First-principles data

Compound; Space group; System; Theory; Remark; Result; experiment
BiSbS2Br2; P-1; -; LAK; doubtful: it includes the strain energy of another functional's geometry; energy of mixing from SbSBr and BiSBr in the C2/m structure -12.18 meV/atom; -
barium zincate; Cmcm; +1% biaxial strain in the (010) plane; DFT-r2SCAN; -; "lattice constant a 3.513 Å; lattice constant b 11.90 Å; lattice constant c 6.005 Å; density 6.212 g/cm³; mean distance to the nearest neighbour 2.179 Å; shortest distance from Zn to its first shell of neighbours 1.971 Å"; -
AgLiAu6; Cmmm; +1.5% uniaxial strain along [010]; DFT-r2SCAN; -; "lattice constant a 5.688 Å; lattice constant b 8.385 Å; lattice constant c 5.711 Å; density 15.81 g/cm³; mean distance to the nearest neighbour 2.829 Å; shortest distance from Ag to its first shell of neighbours 2.844 Å"; -
WNbC; P3m1; -; optB88-vdW; -; "density of states within about 0.2 eV of the Fermi level 0.370 states/eV per atom; mean Fermi velocity 6.215 10⁵ m/s"; -
InHfSc2C; P4/mmm; -; DFT-HSE06; -; density of states within about 0.2 eV of the Fermi level 0.323 states/eV per atom; -
Sr2As2O2Se3; C2/m; -; PBEsol+D3(BJ); doubtful: it includes the strain energy of another functional's geometry; formation energy -1.5 eV/atom; -
Al2B4AsP5; Cm; -; DFT-r2SCAN; -; "hole mass (harmonic mean over directions) 0.350 m_e; energy of mixing from AlB2As3 and AlB2P3 in the P3m1 structure -0.468 meV/atom"; -
VRbOBr3Cl; P1; -; DFT-HSE06; -; "transverse speed of sound in a polycrystal 0.964 km/s; elastic Debye temperature 100.5 K"; -
SnMnSr2O6; I4/m; on the lattice of Sr2TiSnO6; DFT-r2SCAN; -; net magnetic moment 0.3 μB/atom; -
CuRuZrSc; F-43m; -; sX-LDA; -; calculated band gap 0.0 eV; -
Ti2MoGa; Fm-3m; -; DFT-r2SCAN; -; "elastic constant C44 81.40 GPa; Poisson's ratio (Hill average) 0.330; longitudinal speed of sound in a polycrystal 5.933 km/s; transverse speed of sound in a polycrystal 2.989 km/s; elastic Debye temperature 399.1 K"; -
MgHfAuZn; F-43m; -; DFT-r2SCAN; -; formation energy -0.4 eV/atom; -
Pt2InTe3; P-3m1; -; DFT (LDA); -; volume 23 Å³/atom; -
Ti5ZrN6; P4/mmm; -; vdW-DF-cx; -; density of states within about 0.4 eV of the Fermi level 0.412 states/eV per atom; -
PdAl; Pm-3m; on the lattice of PdCu; rSCAN; -; "density of states within about 0.2 eV of the Fermi level 0.287 states/eV per atom; mean Fermi velocity 11.19 10⁵ m/s"; -
PtPdTi2Ge2; P-4m2; -; DFT-PBEsol; -; "highest zone-centre vibration of the computed cell 286.4 cm⁻¹; energy of mixing from TiPtGe and TiPdGe in the F-43m structure 0.894 meV/atom"; -
ZnMg2S2Se; Cmc21; -; DFT (LDA); -; hole mass (harmonic mean over directions) 0.517 m_e; -
Bi2Mg2Ca; P-3m1; at 1 GPa; DFT-PBEsol; -; volume 29 Å³/atom; Bi2Mg2Ca (P-3m1) at ambient pressure: volume 29.76 Å³/atom (diffraction)
Ti4C2GeCd; P-6m2; -; DFT-HSE06; -; density of states within about 0.2 eV of the Fermi level 0.298 states/eV per atom; -
NbTaHf; Imma; on the lattice of HfTaW; HISS+SOC; -; calculated band gap 0.0 eV; -
Ni2NbSi2; I4/mmm; -; vdW-DF2; -; lowest optical phonon at the zone centre (negative if imaginary) 126.2 cm⁻¹; -
PdMn7; Im-3m; -; LAK; -; net magnetic moment 3.5 μB/atom; -
AlGa3SbAs3; P3m1; -; DFT-PBEsol; -; lowest optical phonon at the zone centre (negative if imaginary) 40.50 cm⁻¹; -
NbZr2C2N; P-3m1; -; MS2; -; formation energy -1.1 eV/atom; -